tetragonal Pt3Sb (I4/mmm)
functional: r2SCAN
atomic volume: 16.8 Å^3/atom

rhombohedral SrTiO3 (strontium titanium trioxide) (R-3c)
functional: r2SCAN
calculated band gap: 2.32 eV
experiment: SrTiO3 (Pm-3m): band gap 3.2 eV (powder, photoelectrochemical photocurrent spectrum)